Computed values

Task: estimate the rev-vdW-DF2 result for the point defect Ca_i^{0} in cubic Mg2Ca6N (space group Fm-3m) (36-atom host supercell).
Answer: N(E) within ~0.4 eV of E_F 0.815 states/eV per atom

Task: estimate the PBEsol+D3 result for the point defect V_P^{0} (site 3 of 8) in rhombohedral GaIn3P4 (space group R3m) (48-atom host supercell) (remark: doubtful: the moment doesn't fit the electron count, so bands are partly filled on this k-mesh).
Answer: calculated widest DOS gap near the Fermi level E_F 0.349 eV and calculated E_LUMO − E_HOMO 0.000 eV
Measurements on In0.75Ga0.25P (P63mc) find a band gap of 1.6 eV (nanostructure, 10 K, photoluminescence assigned to band-to-band emission).